First-principles data

TaNb3VN5 (space group Amm2), neutral N vacancy (site 1 of 5), 50-atom cell, from the pure elements
functional: DFT-PBEsol
formation energy E_f: 4.01 eV

Hf2MnIr (space group Fm-3m)
functional: mBEEF
DOS within ~0.4 eV of EF: 0.300 states/eV per atom

VCr4Al (space group F-43m), neutral vanadium vacancy, 24-atom host supercell, chemical potentials taken from the elemental phases
functional: DFT (r2SCAN)
formation energy E_f: 4.95 eV

Mg2Ir2Al (space group Immm)
functional: SevenNet-0 (machine-learned potential)
cell volume per atom: 17.7 Å³ per atom

Sc2HfN3 (space group P-3m1), carbon-for-nitrogen substitution (next to 3 Hf and 3 Sc), 1 out of 12
functional: DFT (LDA)
remark: doubtful: it includes the strain energy of another functional's geometry
substitution energy: 2.90 eV

ordered Mg0.25Zn0.5Hg0.25S0.25Te0.75 (space group Amm2)
functional: M06-2X
computed Eg: 3.38 eV

Ca3Ir2Ga (space group R-3c), neutral native iridium interstitial, 24-atom supercell
functional: TM
DOS within ~0.4 eV of EF: 0.504 states/eV per atom

La6Ge2AsTe3 (space group P-1), neutral tellurium vacancy (site 2 of 2), 36-atom host supercell, chemical potentials taken from the elemental phases
functional: PET-OMAD-S (machine-learned potential)
formation energy E_f: 2.90 eV

NbSiC2 (space group Pmn21)
functional: DFT (r2SCAN)
DOS within ~0.2 eV of EF: 0.437 states/eV per atom

ZrTi2VS8 (space group P-1), neutral Ti interstitial, 36-atom cell
functional: DFT (r2SCAN)
DOS within ~0.4 eV of EF: 0.263 states/eV per atom
spin polarization around the Fermi energy: 67.57 %
net spin magnetization integrated over the cell: 6.99 Bohr magnetons
largest on-site spin moment: 1.832 Bohr magnetons

MgHgZn3Te5 (space group Cm)
functional: sX-LDA
computed widest gap in the density of states around EF: 1.128 eV
computed ε(lowest unoccupied) − ε(highest occupied): 1.128 eV

InBiO4 (space group P2/c), zinc-for-indium substitution, 1 out of 4
functional: DFT (r2SCAN)
net spin magnetization integrated over the cell: 1 Bohr magnetons
largest on-site spin moment: 0.469 Bohr magnetons

TaPt3S4Se4 (space group P3m1), Br substituting for S (site 4 of 4), 1 in 12
functional: rVV10
substitution energy: -0.17 eV

PdNiSb (space group F-43m)
functional: DFT-PBEsol
DOS within ~0.2 eV of EF: 0.633 states/eV per atom
avg. Fermi velocity vF: 6.781 10⁵ m/s
Hill shear modulus: 18.17 GPa
E_VRH: 52.34 GPa
single-crystal elastic constant C11: 177.8 GPa
single-crystal elastic constant C12: 128.7 GPa

La2Zr3Zn2 (space group R3m), (11-20) surface, 5.1 Å slab
functional: DFT-PBEsol
DOS within ~0.2 eV of EF: 1.284 states/eV per atom

Pd2AgCu5 (space group I4/mmm), neutral palladium vacancy, 32-atom host supercell, chemical potentials taken from the elemental phases
functional: PET-MAD-S 1.6 (machine-learned potential)
formation energy E_f: 1.75 eV

MgMnF4 (space group C2/c), (110) surface, 9.2 Å slab
functional: DFT-PBEsol
largest on-site spin moment: 4.356 Bohr magnetons

SnGeS2Se2 (space group Cm), sheet, 2 layers
functional: r2SCAN+D3(BJ)
cleavage energy Ecl: 0.32 J/m2

CsUTiTe5 (space group Pmma), neutral hydrogen interstitial defect, 32-atom host supercell, chemical potentials taken from the elemental phases
functional: DFT (r2SCAN)
remark: doubtful: it includes the strain energy of another functional's geometry
formation energy E_f: 0.50 eV

MoCu4 (space group I4/mmm), (110) surface, 5.4 Å slab
functional: hybrid DFT (HSE06)
work function φ: 4.30 eV

ordered WS1.5Te0.5 (space group C2/m), 2D form, 1-layer
functional: BEEF-vdW
remark: doubtful: it includes the strain energy of another functional's geometry
heat of formation: -0.56 eV per atom

Hg7Se2Te5 (space group P1), vanadium-for-mercury substitution (site 5 of 7), 1 out of 14
functional: DFT (LDA)
remark: doubtful: it includes the strain energy of another functional's geometry
substitution energy: 0.66 eV

ScZrTe (space group P4/nmm)
functional: DFT-PBEsol
heat of formation: -0.82 eV per atom

α-Ga2O3 (space group R-3c)
functional: DFT-PBEsol
cell parameter a: 5.006 Å
c-axis length: 13.46 Å
measured: a = 4.983, c = 13.433 Å